r²SCAN0 run on BaCuSeF in P4/nmm finished: lattice constant a = 4.228 Å, lattice constant c = 9.149 Å; vs experiment: a = 4.239, c = 9.122 Å